Calculated properties

As measured, TiCoSb (F-43m) has a Debye temperature of 416 K (polycrystal, from elastic constants, from speeds of sound). HSEsol predicts that half-Heusler TiCoSb has a Debye temperature of 449 K.
As measured, B4C (R-3m) has a refractive index of 3.19 (at 18500 nm). r2SCANh gives B4C [Cm] (remark: of the electrons alone, at long wavelengths) a refractive index of 2.56 and a birefringence of 0.0328.